Calculated properties

[G0W0@r2SCAN] RuTeS [P213], start: r²SCAN: least direct gap by G0W0 from r2SCAN = 1.06 eV, excess of the least direct gap over the band gap by G0W0 from r2SCAN = 0.31 eV
[G0W0@r2SCAN] BN (boron nitride) [#186], start: r²SCAN: least direct gap by G0W0 from r2SCAN = 9.98 eV, excess of the least direct gap over the band gap by G0W0 from r2SCAN = 2.21 eV [lab value: BN (hexagonal (layered), P63/mmc): smallest direct gap 6.42 eV (film, 300 K, photocurrent excitation spectroscopy)]
[G0W0@r2SCAN] CdSiAs2 (cadmium silicon diarsenide) [#33], start: r²SCAN: least direct gap by G0W0 from r2SCAN = 1.63 eV, excess of the least direct gap over the band gap by G0W0 from r2SCAN = 0.00 eV [lab value: CdSiAs2 (chalcopyrite, I-42d): band gap 1.6 eV (298 K)]
[G0W0@r2SCAN] GaInZnP4H4 [#82], start: r²SCAN: least direct gap by G0W0 from r2SCAN = 3.14 eV, excess of the least direct gap over the band gap by G0W0 from r2SCAN = 0.00 eV
[G0W0@r2SCAN] Ga2TeSe [#186], start: r²SCAN: least direct gap by G0W0 from r2SCAN = 1.53 eV, excess of the least direct gap over the band gap by G0W0 from r2SCAN = 0.00 eV [lab value: GaTe0.5Se0.5 (alloy, monoclinic, C2/m): band gap 1.8 eV (nanostructure, photoluminescence)]
[G0W0@r2SCAN] SmTiO2N [P21] (remark: 4f levels left out): least direct gap by G0W0 from r2SCAN = 3.16 eV, excess of the least direct gap over the band gap by G0W0 from r2SCAN = 0.07 eV
[G0W0@r2SCAN] LiAg2SbS4 [Pmn21], start: r²SCAN: least direct gap by G0W0 from r2SCAN = 1.83 eV, excess of the least direct gap over the band gap by G0W0 from r2SCAN = 0.00 eV
[G0W0@r2SCAN] K6NiPtH2S4O12Cl4 [Cm], start: r²SCAN: least direct gap by G0W0 from r2SCAN = 4.06 eV, excess of the least direct gap over the band gap by G0W0 from r2SCAN = 0.01 eV
[G0W0@r2SCAN] LuAcSe3 [Pnma], start: r²SCAN: least direct gap by G0W0 from r2SCAN = 3.57 eV, excess of the least direct gap over the band gap by G0W0 from r2SCAN = 0.00 eV
[G0W0@r2SCAN] SiSe (silicon monoselenide) [#14], start: r²SCAN: least direct gap by G0W0 from r2SCAN = 1.48 eV, excess of the least direct gap over the band gap by G0W0 from r2SCAN = 0.00 eV
[G0W0@r2SCAN] chalcopyrite lithium gallium ditelluride, start: r²SCAN: least direct gap by G0W0 from r2SCAN = 3.04 eV, excess of the least direct gap over the band gap by G0W0 from r2SCAN = 0.09 eV [lab value: band gap 2.31 eV (chalcopyrite)]
[G0W0@r2SCAN] Hf5Mg2O12 [#1], start: r²SCAN: least direct gap by G0W0 from r2SCAN = 6.84 eV, excess of the least direct gap over the band gap by G0W0 from r2SCAN = 0.06 eV